formula	space group	method	remark	result	lab value
ordered Hf$_{0.75}$Ti$_{0.25}$O$_2$	I$\bar{4}$2m	r2SCAN+rVV10	-	calculated smallest valence-to-conduction band separation at the same k-point 4.03 eV	-
NdBiO$_2$Br$_2$	P4/nmm	DFT-HSE06	4f levels left out	calculated smallest valence-to-conduction band separation at the same k-point 3.59 eV	-
CuC2NH5I	C2/c	HSE06+D3	-	calculated smallest valence-to-conduction band separation at the same k-point 3.85 eV; volumetric mass density 3.39 g/cm3; E$_{hull}$ (compound itself excluded from the hull) 149 meV per atom	-
BaGe$_7$P$_{12}$	R$\bar{3}$	DFT-HSE06	-	calculated smallest valence-to-conduction band separation at the same k-point 1.73 eV	-
Sr2CuTeO6	I4/m	DFT-HSE06	-	calculated smallest valence-to-conduction band separation at the same k-point 3.68 eV	-
Tl$_2$HfTe$_3$	P2$_1$/m	DFT-HSE06	-	calculated smallest valence-to-conduction band separation at the same k-point 0.59 eV; calculated energy gap including spin-orbit interaction 0.38 eV	-
Li$_{11}$ZrSb$_5$	Cm	DFT-HSE06	-	calculated smallest valence-to-conduction band separation at the same k-point 1.00 eV; calculated energy gap including spin-orbit interaction 0.73 eV	-
Ag$_2$ZnGeSe$_2$S$_2$	Pmn2$_1$	DFT-HSE06	-	calculated smallest valence-to-conduction band separation at the same k-point 1.54 eV	-
CsErTe$_2$	P6$_3$/mmc	DFT-HSE06	4f levels left out	calculated smallest valence-to-conduction band separation at the same k-point 2.72 eV; calculated energy gap including spin-orbit interaction 1.66 eV	-
KClO$_4$	F$\bar{4}$3m	DFT-HSE06	-	calculated smallest valence-to-conduction band separation at the same k-point 7.08 eV; volumetric mass density 2.12 g/cm3; E$_{hull}$ (compound itself excluded from the hull) 114 meV per atom	density = 2.177 g/cm³ (cubic, 613 K, X-ray density, X-ray powder diffraction); KClO4 (Pnma): band gap = 6.0 eV (approximate value)
KSi6O2N7	Cm	DFT-HSE06	-	calculated smallest valence-to-conduction band separation at the same k-point 5.97 eV; volumetric mass density 2.95 g/cm3; E$_{hull}$ (compound itself excluded from the hull) 1 meV per atom	-
Ac$_3$AlS$_6$	Cmc2$_1$	DFT-HSE06	-	calculated smallest valence-to-conduction band separation at the same k-point 3.35 eV	-
Ca2Ga2SiO6(OH)2	I-42m	DFT-HSE06	-	calculated smallest valence-to-conduction band separation at the same k-point 5.54 eV	-
Cs4Ti3S14	C2/c	DFT-HSE06	-	calculated smallest valence-to-conduction band separation at the same k-point 2.28 eV	-
Ag$_2$MgSiO$_4$	I$\bar{4}$	DFT-HSE06	-	calculated smallest valence-to-conduction band separation at the same k-point 2.81 eV	-
K2AgTaTe4	Fddd	DFT-HSE06	-	calculated smallest valence-to-conduction band separation at the same k-point 2.02 eV	-
PbSn$_4$Te$_5$	I4/mmm	DFT-HSE06	-	calculated smallest valence-to-conduction band separation at the same k-point 0.35 eV	-
Ca4MgAl2Si3O14	P1	DFT-HSE06	-	calculated smallest valence-to-conduction band separation at the same k-point 6.36 eV	-
ordered In$_{0.75}$Ga$_{0.25}$N	Cm	DFT-HSE06	-	calculated smallest valence-to-conduction band separation at the same k-point 1.06 eV; calculated energy gap including spin-orbit interaction 1.06 eV; volumetric mass density 6.79 g/cm3; E$_{hull}$ (compound itself excluded from the hull) 102 meV per atom	-
LaCuTeS	P21/c	DFT-HSE06	-	calculated smallest valence-to-conduction band separation at the same k-point 1.05 eV	-
Zn$_2$SnS$_4$	I$\bar{4}$	r2SCANh	-	calculated smallest valence-to-conduction band separation at the same k-point 2.61 eV; calculated energy gap including spin-orbit interaction 2.59 eV; volumetric mass density 4.01 g/cm3; E$_{hull}$ (compound itself excluded from the hull) 42 meV per atom	-
Zr$_2$O(AsO$_4$)$_2$	C2/m	DFT-r2SCAN	-	calculated smallest valence-to-conduction band separation at the same k-point 5.19 eV	-
KTbZnTe$_3$	Cmcm	r2SCANh	4f levels left out	calculated smallest valence-to-conduction band separation at the same k-point 2.24 eV; calculated energy gap including spin-orbit interaction 2.01 eV	-
Cd2Sn2Sb3P	C2	DFT-HSE06	-	calculated smallest valence-to-conduction band separation at the same k-point 0.35 eV	-
K$_2$SnSe$_3$	P$\bar{1}$	DFT-HSE06	-	calculated smallest valence-to-conduction band separation at the same k-point 2.60 eV	-
Na$_2$SeO$_4$	Fddd	DFT-HSE06	-	calculated smallest valence-to-conduction band separation at the same k-point 5.75 eV; calculated energy gap including spin-orbit interaction 5.70 eV; volumetric mass density 3.18 g/cm3; E$_{hull}$ (compound itself excluded from the hull) -140 meV per atom	density = 3213 kg/m³ (290 K)
Hg$_2$Ge$_2$AsP$_3$	C2	DFT-r2SCAN	-	calculated smallest valence-to-conduction band separation at the same k-point 0.09 eV	-
Cs$_2$TiCl$_6$	Fm$\bar{3}$m	DFT-HSE06	-	calculated smallest valence-to-conduction band separation at the same k-point 3.59 eV	-
LiCuIn$_2$Te$_4$	I$\bar{4}$	DFT-HSE06	-	calculated smallest valence-to-conduction band separation at the same k-point 1.58 eV	-
Cu$_2$Ga$_2$TeSe$_3$	C2	DFT-HSE06	-	calculated smallest valence-to-conduction band separation at the same k-point 1.31 eV; volumetric mass density 5.58 g/cm3; E$_{hull}$ (compound itself excluded from the hull) 14 meV per atom	-
Mg$_2$CdZnS$_4$	Pmn2$_1$	DFT-HSE06	-	calculated smallest valence-to-conduction band separation at the same k-point 3.53 eV; calculated energy gap including spin-orbit interaction 3.50 eV; volumetric mass density 3.25 g/cm3; E$_{hull}$ (compound itself excluded from the hull) 11 meV per atom	-
K$_2$Ti$_4$O$_9$	C2/m	DFT-HSE06	-	calculated smallest valence-to-conduction band separation at the same k-point 4.89 eV	band gap = 3.54 eV (optical absorption edge)